r2SCAN predicts that Au4Ca5Mg in P4/mmm, #123 (+2.4% uniaxial strain along [001]) has a density of states within about 0.2 eV of the Fermi energy of 0.674 states/eV per atom, a strain energy per atom of 1.386 meV/atom and a longitudinal stress in uniaxial tension (+) or compression (−) of 0.682 GPa.
PBEsol gives O12Sn3SrTi4 in Amm2, #38 (-0.5% uniaxial strain along [010]) a V/N of 13 Å³ per atom.
LDA gives SrSn2Te3 in Immm a compression modulus of 48 GPa.
Experiment gives NbSe2 (P-6m2) a volume of 22.24 Å³/atom (diffraction). r2SCAN+D3(BJ) predicts that 1T-NbSe2 in P-3m1 has a V/N of 22 Å³ per atom.
r2SCAN predicts that CrPt3Si4Y2 in P-4m2, #115 has a magnetic moment of 0.3 μB per atom.
PBE0 predicts that CrRbSe4Sn in P1, #1 has a maximum local spin moment of 3.144 μ_B.
OFR2 predicts that CoPtTiZn in I-4m2, #119 (remark: doubtful: it includes the strain energy of another functional's geometry) has an enthalpy of formation of -0.6 eV atom⁻¹.
PBEsol+D3(BJ) gives CH3Br in P21/c, #14 an enthalpy of formation of -0.3 eV atom⁻¹.
LDA gives IIn2LiTe3 in Cm, #8 (remark: doubtful: it includes the strain energy of another functional's geometry) an enthalpy of formation of -0.5 eV atom⁻¹.
PET-OMat-S (machine-learned potential) gives LaNd2OSn in P4/mmm, #123 (+1% biaxial strain in the (001) plane) a strain energy per atom of 1.707 meV/atom and a direction-averaged in-plane stress σ_ip (positive for tension) of 1.044 GPa.
Experimentally, AuScSn (F-43m) has a = 6.422 Å (MgAgAs type, X-ray powder diffraction). r2SCAN predicts that half-Heusler AuScSn has a calculated density of 8.867 g/cm^3, an avg. NN distance r_NN of 2.799 Å, an a-axis lattice constant of 6.464 Å and a minimum nearest-neighbour distance for Au of 2.799 Å.
r2SCAN gives GaPt4SnY4 in P4/m, #83 a density of states within about 0.4 eV of the Fermi energy of 0.527 states/eV per atom.
PET-OMat-S (machine-learned potential) gives Sr2Ni4Mg3Zn3 in P6/mmm a G_H of 31.24 GPa, a modulus of elasticity (Hill average) of 79.79 GPa, a configurational energy (Cmmm ordering taken as zero) of 6.800 meV/atom, a ν_VRH of 0.277, a longitudinal sound velocity v_l (polycrystalline) of 4.509 km s⁻¹ and a transverse acoustic velocity v_T in polycrystalline form of 2.504 km s⁻¹.
LAK predicts that Sc3TiC2 in P63/mmc (at 6 GPa) has a density of states within about 0.4 eV of the Fermi energy of 0.522 states/eV per atom, an electron spin polarization in an energy window around E_F of -24.47 % and a maximum local spin moment of 1.689 μ_B.
MACE-MPA-0 (machine-learned potential) gives Ag2AlO4 in I41/a, #88 (remark: without LO-TO splitting) a highest Γ-point phonon frequency of 592 cm-1.
PET-OMAD-S (machine-learned potential) predicts that PtAg3 in I4/mmm has a G_H of 42.74 GPa, a modulus of elasticity (Hill average) of 116.6 GPa, a c11 of 181.2 GPa, a c12 of 114.8 GPa, a c13 of 130.2 GPa and a c33 of 175.1 GPa.
Experiment gives C22H14N2 (P21/c) at ambient pressure a volume of 9.59 Å³/atom (293 K, diffraction). r2SCAN+D3(BJ)-ATM gives C22H14N2 in P21/c, #14 (at 4.5 GPa) a V/N of 8 Å³ per atom.
r2SCAN gives low-cristobalite AlPO4 in C2221 a total energy with respect to the P6422 structure of -3.65 meV/atom.
vdW-DF-cx predicts that Ir5Ti in F-43m, #216 (remark: doubtful: it includes the strain energy of another functional's geometry) has an enthalpy of formation of 0.2 eV atom⁻¹.
r2SCAN gives Li2Na2O2S2Ti in C2/m, #12 (at 12 GPa) a maximum distance from O to its first-shell neighbors of 2.044 Å and a volumetric change of -13.73 %.
SOGGA gives Hg2SSe in R3m (R3m order with 38% unlike pairs) (remark: doubtful: it includes the strain energy of another functional's geometry) an enthalpy of formation of -0.2 eV atom⁻¹.
r2SCAN gives ordered GaSe0.25S0.75 in Cmmm, #65 an enthalpy of formation of -0.4 eV atom⁻¹.
vdW-DF3-opt1 gives Al4As4InSb in I-4m2, #119 an enthalpy of formation of -0.4 eV atom⁻¹.
PBEsol gives Ni5Pt7 in Pmm2, #25 (+2% biaxial strain in the (010) plane) a maximum distance from Ni to its first-shell neighbors of 2.755 Å and an out-of-plane strain ε_⊥ for the (010) orientation of -1.625 %.
PBEsol gives Al2MgSiZn in I4mm, #107 (+3% uniaxial strain along [110], other dimensions held) (remark: doubtful) a real refractive index (193 nm) of 0.293.
PBEsol predicts that BiTi7 in I4/mmm, #139 (-1.5% biaxial strain in the (110) plane) has a density of states within about 0.2 eV of the Fermi energy of 1.367 states/eV per atom, a strain energy per atom of 6.358 meV/atom and a direction-averaged in-plane stress σ_ip (positive for tension) of -3.843 GPa.
PET-MAD-S 1.6 (machine-learned potential) gives SSe2TeZn4 in R3m, #160 a G_H of 29.59 GPa, a modulus of elasticity (Hill average) of 76.08 GPa, a c11 of 103.7 GPa, a c12 of 38.98 GPa, a c13 of 33.28 GPa and a c33 of 114.2 GPa.
MACE-MPA-0 (machine-learned potential) predicts that AgGa2NaS4 in I-42m, #121 has a V/N of 23 Å³ per atom.
LDA (VWN) gives HfTe in P4/nmm, #129 (+2.4% biaxial strain in the (001) plane) a density of states within about 0.2 eV of the Fermi energy of 0.617 states/eV per atom and a mean magnitude of the group velocity on the Fermi surface of 3.214 10⁵ m/s.
PBEsol gives Au7Cu in Fmmm a compression modulus of 173 GPa.
Experimentally, BaFeO3 (R3m) has a volume of 13.08 Å³/atom (293 K, diffraction). TM predicts that cubic perovskite BaFeO3 has a V/N of 12 Å³ per atom.
LDA predicts that Co2Cu3NiAl6 in Pm has a density of states within about 0.4 eV of the Fermi energy of 0.388 states/eV per atom.